Computed values

PET-OMat-S (machine-learned potential) gives W2TaN3 [P-62m, No. 189] a mean atomic volume of 10.6 Å³ per atom.
SevenNet-0 (machine-learned potential) gives Cs2PbO3 [Cmcm] a mean atomic volume of 23.6 Å³ per atom.
DFT (PBEsol) predicts that 3C-SiC [F-43m] has a mean atomic volume of 10.4 Å³ per atom. As measured, it has a volume of 10.35 Å³/atom (diffraction).
MACE-MPA-0 (machine-learned potential) predicts that NiPdGeSi [Pmn2_1, No. 31] has a mean atomic volume of 14.2 Å³ per atom.
DFT (PBE) predicts that double perovskite ReLiBa2O6 [Fm-3m, No. 225] has a mean atomic volume of 13.7 Å³ per atom.
DFT (PBE) predicts that Al3Pd2NiY3 [P-6, No. 174] has a mean atomic volume of 19.5 Å³ per atom.
PET-OMAD-S (machine-learned potential) predicts that Nb2Ta2HfC5 [Cm, No. 8] has a mean atomic volume of 11.2 Å³ per atom.
DFT (r2SCAN) gives Cu4ZnCa [Cmmm, No. 65] a mean atomic volume of 15.3 Å³ per atom.
DFT (PBE) gives Co2Fe3 [R-3m, No. 166] a mean atomic volume of 11.5 Å³ per atom.
PBE+D3(BJ) gives Hf2TiSnS8 [Cm] a mean atomic volume of 21.1 Å³ per atom.
DFT (PBE) predicts that TiZrN2 [P4/mmm, No. 123] has a mean atomic volume of 11.0 Å³ per atom.
DFT (PBEsol) predicts that Pb3SeTe2 [Immm, No. 71] has a mean atomic volume of 31.7 Å³ per atom.
SevenNet-l3i5 (machine-learned potential) gives MnCdTe2 [R3m, No. 160] (remark: not the ground state) a mean atomic volume of 34.1 Å³ per atom.
WC gives Pb2TeS [P4/mmm, No. 123] a mean atomic volume of 29.9 Å³ per atom.
DFT (PBE) gives rock-salt TaC [Fm-3m, No. 225] a mean atomic volume of 11.2 Å³ per atom. In experiments on it, the volume is 11.04 Å³/atom (diffraction).
DFT (r2SCAN) gives InAlSc2Si4O14 [C2, No. 5] a mean atomic volume of 11.1 Å³ per atom.
PET-OMAD-S (machine-learned potential) predicts that Si3Ge5 [P1] has a mean atomic volume of 19.6 Å³ per atom.
DFT (r2SCAN) gives AlI3O9 [P6_3, No. 173] a mean atomic volume of 14.2 Å³ per atom.
DFT (PBEsol) gives VTaN2 [Pmm2, No. 25] a mean atomic volume of 9.6 Å³ per atom.
DFT (PBE) predicts that SnMnCu2S4 [Fmm2, No. 42] has a mean atomic volume of 20.7 Å³ per atom.
DFT (r2SCAN) gives CdSb2 [Pna2_1, No. 33] a mean atomic volume of 36.0 Å³ per atom.
DFT (PBEsol) predicts that AlGaIn2P4 [Cm, No. 8] has a mean atomic volume of 22.7 Å³ per atom.
DFT (PBE) gives zinc-blende BP [F-43m] a mean atomic volume of 11.7 Å³ per atom. In the lab, BP (F-43m) shows a volume of 11.77 Å³/atom (diffraction).
DFT (PBE) gives La2NiS4 [I4/mmm] a mean atomic volume of 23.2 Å³ per atom.